Compound	Symmetry	System	Theory	Remark	Result	measured
orthorhombic VW<sub>4</sub>Si<sub>10</sub>	Fmmm	-	rev-vdW-DF2	-	calculated band gap 0.00 eV	-
tetragonal La<sub>2</sub>Au<sub>3</sub>GaAl<sub>4</sub>	P-4m2	-	PET-MAD-S 1.6 (machine-learned potential)	-	bulk modulus 94 GPa	-
tetragonal ordered Rb<sub>0.8</sub>K<sub>0.2</sub>F	I4/m	(001) facet, 11.1 Å slab	rev-vdW-DF2	doubtful: it includes the strain energy of another functional's geometry	surface energy 0.25 J/m2	-
monoclinic Pb<sub>2</sub>O<sub>3</sub>	P2<sub>1</sub>/c	(001) facet, 10.8 Å slab	DFT-r2SCAN	-	electron affinity 4.60 eV	-
Ag3Cu	P4/nmm	-	SevenNet-0 (machine-learned potential)	-	elastic constant C44 24.98 GPa; Poisson's ratio (Hill average) 0.413; longitudinal speed of sound in a polycrystal 3.473 km/s; transverse speed of sound in a polycrystal 1.337 km/s; elastic Debye temperature 177.2 K	-
orthorhombic CaMgCu	Pbcm	-	DFT-PBEsol	-	density of states within about 0.4 eV of the Fermi level 0.514 states/eV per atom	-
rhombohedral CaLa<sub>3</sub>In<sub>8</sub>	R3m	-	MACE-MPA-0 (machine-learned potential)	-	volume 27.6 Å³/atom	-
Ni2Au3CuSn6	P-3m1	neutral Cu-on-Au antisite (next to 1 Cu, 1 Ni and 6 Sn), 36-atom cell	BLYP	-	density of states within about 0.4 eV of the Fermi level 0.412 states/eV per atom	-
Zn2CdS3	Cmc21	(110) surface, 5.8 Å film	HSE06@PBE	-	calculated smallest direct gap 3.394 eV	-
orthorhombic Hf<sub>5</sub>TaRu<sub>6</sub>	Immm	(001) facet, 20.3 Å slab	r2SCAN+SOC	-	work function 4.33 eV	-
Rb2MgSnTe4	I-42m	-	DFT (LDA)	-	hole mass (harmonic mean over directions) 0.660 m_e	-
orthorhombic ZrPdIn<sub>2</sub>	Cmcm	(001) facet, 10.4 Å slab	MS1	-	work function 4.08 eV	-
ZrReS4	C2/m	-	DFT-HSE06	doubtful: the cells may differ in a second way, such as a distortion that only some of them made, so their differences needn't come from the stated change	calculated band gap 0.00 eV	-
MgYPdAg	F-43m	(110) surface, 16.8 Å film	DFT-PBEsol	-	surface energy 1.06 J/m2	-
monoclinic CaMg<sub>3</sub>Zn	P2<sub>1</sub>/m	(001) facet, 7.8 Å slab	DFT-r2SCAN	-	mean distance to the nearest neighbour 2.840 Å; distance between the film's outermost nuclei 6.064 Å; shortest distance between two atoms 2.757 Å	-
W5S7Se3	Cm	Br substituting for Se (site 3 of 3), 1 in 9	r2SCAN+D3(BJ)-ATM	-	calculated widest gap near the Fermi level 1.022 eV; calculated gap between filled and empty levels 0.000 eV	WS1.4Se0.6 (alloy, P63/mmc): optical gap 1.81 eV (1 layer, micro-photoluminescence peak)
hexagonal Ti<sub>4</sub>SnC<sub>2</sub>P	P-6m2	Sc<sub>Ti</sub> center (site 2 of 2), substituted fraction x = 1/16	HISS	-	density of states within about 0.4 eV of the Fermi level 0.262 states/eV per atom	-
orthorhombic Y<sub>5</sub>Co<sub>2</sub>Si	Fmmm	-	MS-B86bl	-	density of states within about 0.4 eV of the Fermi level 0.983 states/eV per atom	-
monoclinic FeBi<sub>2</sub>SnO<sub>6</sub>	P2<sub>1</sub>/c	(010) facet, 12.0 Å slab	HSE12s	-	ionization energy 6.19 eV	-
MgZn4O5	Immm	Ni substituting for Zn (site 2 of 2), 1 in 20	DFT-r2SCAN	-	net spin moment of the cell 2 μB; largest spin moment on one atom 1.666 μB	-
YGa4	Imma	-	PET-OMat-S (machine-learned potential)	-	volume 19.3 Å³/atom	-
orthorhombic Sc<sub>2</sub>IrInO<sub>8</sub>	Cmmm	neutral Li<sub>i</sub> center, 24-site supercell, all Δμ = 0 relative to the elemental phases	DFT-PBEsol	-	formation energy -3.02 eV	-
monoclinic In<sub>3</sub>AsSb<sub>2</sub>	C2/m	-	DFT-r2SCAN	-	lattice constant a 6.081 Å; lattice constant b 5.948 Å; lattice constant c 18.22 Å; density 6.682 g/cm³; mean distance to the nearest neighbour 2.859 Å; β of the conventional cell 90.50 °	-
alpha-Po	-	(001) facet, 9.9 Å slab	HSE12s	-	calculated band gap 0.00 eV	bulk Po (Pm-3m): band gap 0 eV (metallic, no gap)